First-principles data

When CaZn₅O₆ in P31m is calculated with PBE+D4 (remark: doubtful: it includes the strain energy of another functional's geometry), the formation energy from the elements is -1.72 eV/atom. We ran DFT (PBEsol) on Na6SiTe in Pmmm and found that its density of electronic states g(E) within roughly 0.2 eV on either side of the Fermi level is 0.263 states/eV per atom. When TaMoPt₂ in Pmm2 is calculated with DFT (PBEsol), the calculated E_gap is 0.00 eV. As measured, unstrained IrTe2 (C2) has a volume of 23.77 Å³/atom (100 K, diffraction). When iridium ditelluride in C2/m ((001) plane strained biaxially by +2%) is calculated with PET-MAD-S 1.6 (machine-learned potential), the atomic volume is 24.8 A^3/atom. When Ti₄NbC₂N₃ in R3m is calculated with DFT (r2SCAN), the calculated E_gap is 0.00 eV. When Ti₂Ga₆C in Fm3̄m is calculated with PET-OMat-S (machine-learned potential), the atomic volume is 15.6 A^3/atom. When CuSnO₂ in P4mm is calculated with rev-vdW-DF2, the crystal density is 5.731 g/cm^3, the nearest-neighbor distance averaged over all atoms is 2.032 angstrom, the lattice parameter a is 3.849 angstrom, the c is 4.190 angstrom and the average nearest-neighbor distance at the 4-coordinate Cu site is 1.956 angstrom. We ran DFT (PBE) on Fe₂CoPt in Pmm2 ((001) plane strained biaxially by +1.6%) and found that its atomic volume is 12.9 A^3/atom. We ran DFT (PBEsol) on LaBa₂TaO₆ in C2/m and found that its atomic volume is 16.0 A^3/atom. When InGa₂Sb₃ in P3m1 is calculated with PET-OMat-S (machine-learned potential), the lowest zone-center optical phonon frequency (negative if imaginary) is 23.90 1/cm. Experiment gives unstrained TiO2 (P42/mnm) a volume of 10.40 Å³/atom (diffraction). We ran GFN1-xTB (tight binding) on titanium dioxide(B) (+2.4% [001] uniaxial strain) and found that its atomic volume is 10.7 A^3/atom. We ran DFT (r2SCAN) on TaGeSi in I4mm (-1% uniaxial strain along [110]) and found that its atomic volume is 15.2 A^3/atom.